DFT-PBEsol run on CrNi6Si [P4/mmm] finished: volume = 10.5 Å³ per atom
vdW-DF-cx run on CoCu3Al4 [P4/mmm] (remark: doubtful: it includes the strain energy of another functional's geometry) finished: enthalpy of formation = -0.28 eV atom⁻¹
DFT (r2SCAN) run on MnNi2 [C2/m] finished: enthalpy of formation = -0.12 eV atom⁻¹
DFT (r2SCAN) run on silver aluminum ditelluride [Cm] finished: density = 5.184 g/cm3, average distance from each atom to its closest neighbor = 2.629 angstrom
evGW@r²SCAN run on ordered Si0.5Sn0.5 [I-4] finished: calculated smallest direct gap = 1.546 eV
hybrid DFT (HSE06) run on ordered GaAs0.4Sb0.6 [I-4m2] finished: volume = 26.4 Å³ per atom
PET-OMAD-S (machine-learned potential) run on Cd3PtAu2 [P4/mmm] (remark: without LO-TO splitting) finished: highest phonon wavenumber at q = 0 (without LO–TO splitting) = 159 cm⁻¹
DFT-PBEsol run on FeTl3 [P4_2/mnm] finished: net magnetization = 0.53 μ_B/atom
DFT-PBEsol run on CmPd3 [Pm-3m], uniaxial [110] strain of +1.5% finished: volume = 17.2 Å³ per atom
PET-MAD-S 1.6 (machine-learned potential) run on VPd2 [Immm], (010) biaxial strain, ε = +2% finished: volume = 14.3 Å³ per atom [expt.: unstrained VPd2 (Immm): volume 14.18 Å³/atom (diffraction)]
PBEsol+DMFT run on IrCo3 [Imm2], -0.8% biaxial strain in the (001) plane finished: max. long-lived d moment (PM state) = 0.616 μB, instantaneous d-shell moment (maximum over sites) = 1.587 μB, ratio of the quasiparticle effective mass to the band mass = 1.890
PET-OMat-S+D3(BJ) (machine-learned potential) run on Ca2CdPSb [Cmc21] finished: volume = 25.9 Å³ per atom
MS-B86bl run on MgFeIrSn [F-43m] finished: calculated energy gap = 0.00 eV
WC run on Li2MgSnTe4 [I-4] finished: volume = 32.8 Å³ per atom
PET-OMAD-S (machine-learned potential) run on CaCu [Pm-3m] finished: enthalpy of formation = 0.00 eV atom⁻¹
SevenNet-l3i5 (machine-learned potential) run on V2Ta3Mo2C7 [R3m] finished: enthalpy of formation = -0.37 eV atom⁻¹
AM05 run on La3SnN2 [I4/mmm] finished: volume = 24.3 Å³ per atom
SCAN run on Pb3HgS4 [P1] (remark: doubtful) finished: directionally averaged hole effective mass (harmonic mean) = 0.229 m₀
DFT-PBEsol run on CrMoN2 [P4/mmm], at 6 GPa finished: lattice parameter a = 2.962 angstrom, lattice constant c = 4.153 angstrom, density = 8.017 g/cm3, average distance from each atom to its closest neighbor = 2.076 angstrom, shortest Mo–X distance (X in the first shell) = 2.076 angstrom, distance from molybdenum to the furthest atom in its first coordination sphere = 2.095 angstrom
DFT-PBEsol run on RbKNaSb [P6_3mc] finished: K_0 = 14 GPa
DFT (r2SCAN) run on ScRh2PtB [P4/mmm], same cell size and shape as ScRh2NiB finished: density of states within about 0.2 eV of the Fermi energy = 0.061 states/eV per atom
DFT-PBEsol run on Au5Co [Cmmm], ferromagnetic configuration finished: density of states within about 0.4 eV of the Fermi energy = 0.856 states/eV per atom, spin polarization near the Fermi level = -66.12 %, largest on-site spin moment = 1.747 μB
DFT-PBEsol run on ZrHf2Al4 [I4/mmm] finished: enthalpy of formation = -0.36 eV atom⁻¹
DFT-PBEsol run on Mn7Co [I4/mmm] finished: volume = 10.5 Å³ per atom
PBEsol+SOC run on CaNbO2 [R-3m] finished: density of states within about 0.4 eV of the Fermi energy = 0.291 states/eV per atom
DFT-PBEsol run on Rh4CuAl5 [P4/mmm], (001) biaxial strain, ε = -2.4% (remark: doubtful) finished: density of states within about 0.2 eV of the Fermi energy = 0.259 states/eV per atom
PET-OMat-S (machine-learned potential) run on Gd3Fe5O12 [Ia-3d] finished: volume = 12.6 Å³ per atom [expt.: volume 12.12 Å³/atom (diffraction)]
DFT-PBEsol run on Nb3MoN4 [P-6m2], (0001) biaxial strain, ε = +1.5% finished: calculated energy gap = 0.00 eV
DFT (r2SCAN) run on GaAlNAs [P3m1] finished: density = 4.653 g/cm3, average distance from each atom to its closest neighbor = 2.059 angstrom, lattice parameter a = 3.586 angstrom, lattice constant c = 5.948 angstrom, mean As-site bond distance (CN = 4) = 2.362 angstrom
DFT (r2SCAN) run on tin(II) selenide, freestanding sheet, in-plane ε_xx = ε_yy = +6% (remark: doubtful: it relaxed to a cell whose proportions differ from the given one's by over 8%) finished: softest optical mode frequency at q = 0 (negative if unstable) = 54.71 cm⁻¹
DFT (LDA) run on Mo2Co3Al [P6_3/mmc] (remark: doubtful: it includes the strain energy of another functional's geometry) finished: enthalpy of formation = -0.21 eV atom⁻¹
BEEF-vdW run on BaEr2PdO5 [Immm] (remark: doubtful: the cell isn't fully relaxed) finished: enthalpy of formation = -2.43 eV atom⁻¹